How well do first-principles methods describe high-temperature YBO3 (C2/c)?

Bulk modulus. Experiment gives 164 GPa (monoclinic pseudo-vaterite, high-pressure powder XRD). Calculations give 123 GPa with DFT-r2SCAN.